[r²SCAN] BaSb2SnZn in Cmc2_1, under an applied pressure of 1 GPa: average volume per atom = 30.9 Å³ per atom
[r2SCAN+rVV10] Na3MnH6 in R-3, -3.6% biaxial strain in the (11-20) plane: average volume per atom = 10.0 Å³ per atom
[SCAN] IrRu in R-3m: average volume per atom = 13.4 Å³ per atom
[PBEsol] Ba4Cl5P in Immm: average volume per atom = 34.5 Å³ per atom
[mBEEF] Al2GaN4Sc in Cm: average volume per atom = 9.4 Å³ per atom
[PBEsol] CTa in P-62m: average volume per atom = 11.9 Å³ per atom [measured: CTa (Fm-3m): volume 11.04 Å³/atom (diffraction)]
[r²SCAN] CdCu2S4Si in Pmn2_1: average volume per atom = 19.1 Å³ per atom [measured: volume 19.24 Å³/atom (diffraction)]
[PBEsol] hexagonal BaCl2: average volume per atom = 28.1 Å³ per atom [measured: BaCl2 (Fm-3m): volume 32.95 Å³/atom (diffraction)]